hcp osmium, at a pressure of 5 GPa | r²SCAN | theoretical VBM–CBM gap 0.00 eV [measured: Os (P63/mmc) at ambient pressure: band gap 0 eV (a metal, no gap)]
Fe1 N2 V1 (P-4m2) | DFT-LDA | theoretical VBM–CBM gap 0.00 eV
perovskite-type rubidium niobate (Amm2), ε = +2.4% along [001], all other strain components zero | r²SCAN | theoretical VBM–CBM gap 2.75 eV
Co1 Ni2 Pt1 (C2/m) | LAK | theoretical VBM–CBM gap 0.00 eV